Computed values

CoAuS2 (P2/c) by PET-OMat-S (machine-learned potential) => bulk modulus B_0 107 GPa
Ba2LaSbO6 (Fm-3m), on the lattice of Ba2TbSbO6 by HSE06 => computed direct gap E_g,dir 6.141 eV
Mo5TaTi2 (P4/mmm) by EAM (force field) => atomic volume 16 Å^3/atom
BaIn2O4 (R-3m) by LDA => computed bandgap 1.0 eV; vs observed: BaIn2O4 (monoclinic, P21/c): band gap 2.8 eV (powder, diffuse reflectance)
Bi2TiHf3As2 (P-3m1), P-3m1 ordered phase, 0% dissimilar pairs by r²SCAN => atomic volume 22 Å^3/atom
YScAu2Si2 (P3m1), at 4 GPa by LDA => DOS within ~0.2 eV of E_F 0.421 states/eV per atom
AlGa2P2As (I4/mmm), in the unit cell of In2AlP2As by optB88-vdW => DOS within ~0.2 eV of E_F 0.575 states/eV per atom
NbTaZr (P3m1) by WC => DOS within ~0.2 eV of E_F 1.415 states/eV per atom, mean magnitude of the group velocity on the Fermi surface 2.925 10⁵ m/s
RuCo4Ni3 (Pmm2) by GGA-PBEsol => lowest optical-branch frequency at the BZ center (negative for an imaginary mode) 84.17 1/cm
antimony trifluoride (P6_3), external pressure of 4 GPa by HSE06+D3 => atomic volume 15 Å^3/atom; vs observed: SbF3 (Ama2) at ambient pressure: volume 16.76 Å³/atom (diffraction)
Sn4Ti5Hf (P4/m) by GGA-PBEsol => atomic volume 19 Å^3/atom
PbAuBiSe3 (P21/m) by PET-OMat-S (machine-learned potential) (remark: without LO-TO splitting) => top zone-centre optical mode 197 1/cm
carbon dioxide (P4_2/mnm), external pressure of 4 GPa by HSE06+D3 => computed bandgap 8.5 eV
Rh3Cu2Ag2 (Amm2) by r2SCAN+D3(BJ)-ATM (remark: doubtful: it includes the strain energy of another functional's geometry) => E_form 0.2 eV atom⁻¹
Al2Ba4Ge2AsP (Pm) by LDA (remark: doubtful) => R(589 nm) 42.23 %, RI at 589 nm 3.151, imaginary part of the refractive index at 589 nm 2.141, RI at 193 nm 1.040
MnAlBSnO6 (R3), in the unit cell of HgAlBSnO6 by r²SCAN => net spin moment 0.5 μ_B/atom
Sb4SSe5 (C2/m) by PET-OMat-S (machine-learned potential) => lowest optical-branch frequency at the BZ center (negative for an imaginary mode) -89.48 1/cm
SnZn4GeO8 (C2/m) by rigid-ion Morse (force field) => atomic volume 11 Å^3/atom
Y3O4At (P4/mmm) by GGA-PBEsol => electron effective mass 0.84 m_e
Al6CuPt (P4/mmm), external pressure of 6 GPa by PET-OMat-S (machine-learned potential) => atomic volume 14 Å^3/atom
GaBa2Te4 (P2_1/m) by optB88-vdW => DOS within ~0.4 eV of E_F 0.102 states/eV per atom
C18H10Cl2N2 (P2_1/c) by HISS (remark: doubtful) => electron effective mass 3.03 m_e
Ti5Co4Nb (P4/mmm), external pressure of 3 GPa by r²SCAN => computed bandgap 0.0 eV
C12H20CoN2O12 (C2/m), external pressure of 2 GPa by HLE16 => net spin moment 0.1 μ_B/atom
Sn2Ga3 (R-3m) by GGA-PBEsol => unit-cell edge length a 4.034 angstrom, cell length c 23.50 angstrom, theoretical density 6.715 g/cc, average nearest-neighbour interatomic distance 2.733 angstrom
HfBa2GeO6 (P4/mmm) by GGA-PBEsol => E_form -2.8 eV atom⁻¹
Hg6SSeTe4 (P3m1) by MACE-MPA-0 (machine-learned potential) => E_form -0.2 eV atom⁻¹
calcium metatantalate (P4/mmm), in the unit cell of SrTa2O6 by HSE06 => c33 428.6 GPa, c44 65.74 GPa, Poisson's ratio (Hill) 0.286, polycrystalline longitudinal sound velocity 7.133 km/s, polycrystalline transverse sound velocity 3.905 km/s, Debye temperature (elastic) 542.4 K
CoRh4La2As3 (P-4m2) by r²SCAN => atomic volume 18 Å^3/atom
ZnCa2S3 (P-3m1) by HSE06 => computed direct gap E_g,dir 3.993 eV, orientationally averaged effective hole mass (harmonic average) 0.533 m_e
NiPtCoFe (Pmmm), (001) plane strained biaxially by -1% by PET-OMat-S (machine-learned potential) => strain-induced change in total energy 2.202 meV/atom, mean in-plane stress σ_∥ (positive = tensile) -2.902 GPa
CuRuW (I4mm) by MACE-MPA-0 (machine-learned potential) (remark: doubtful: the cell is unstable against strain in DFT) => c11 242.3 GPa, c12 273.4 GPa, c13 219.8 GPa, c33 433.9 GPa, c44 109.9 GPa